With r2SCAN, we obtain for SrTiPt2Ga [I-4m2] (-1.5% biaxial strain in the (001) plane) a density of states within about 0.2 eV of the Fermi level of 0.907 states/eV per atom, an energy relative to the unstrained cell of 3.583 meV/atom and a mean in-plane stress, positive in tension of -2.015 GPa.

Experimentally, YAl3 (P63/mmc) has a formation enthalpy of -185.6 kJ/mol (Calvet calorimetry). Calculations on beta-yttrium trialuminide [R-3m] with mBEEF yield an energy of formation of -0.46 eV per atom.